Nd(HCO2)(SO4)·H2O (P41): theory against experiment

### Volume
| source | value | notes |
|---|---|---|
| r2SCAN+rVV10 | 10.54 Å³/atom | calculated |
| DFT-r2SCAN | 10.96 Å³/atom | calculated |
| lab | 10.94 Å³/atom | 296 K, diffraction |
| lab | 10.93 Å³/atom | 293 K, diffraction |